Calculated properties

Ta4Nb2Mo3W3 (R-3m), 1 + 1 superlattice by HISS -> volume 17.3 Å³/atom
orthorhombic Ni-Pt-Al compound NiPtAl4 (Pmmn, orthorhombic), 2 + 2 superlattice by MACE-MPA-0 (machine-learned potential) -> bulk modulus 109 GPa
trigonal scandium indium telluride (ScInTe2) (P-3m1, trigonal), 3 + 3 superlattice by optPBE-vdW -> density of states within about 0.4 eV of the Fermi level 0.437 states/eV per atom
rutile NbO2 (P4_2/mnm, tetragonal) by vdW-DF3-opt1 -> volume 11.8 Å³/atom; vs expt.: NbO2 (I41/a): volume = 11.72 Å³/atom (diffraction)
tetragonal Pd-Ag-Au-Sn compound Pd4AgAuSn2 (P4/mmm, tetragonal), 1 + 1 superlattice by vdW-DF3-opt2 -> density of states within about 0.4 eV of the Fermi level 0.399 states/eV per atom
CsGdSe2 (R-3m) by HSE12s -> computed band gap 2.33 eV
rhombohedral niobium carbide (Nb4C3) (R-3m, rhombohedral) by PBEsol -> density of states within about 0.4 eV of the Fermi level 0.351 states/eV per atom
monoclinic Co-Ni-Al compound CoNi3Al2 (Cm, monoclinic) by PBEsol -> net magnetic moment 0.17 μB/atom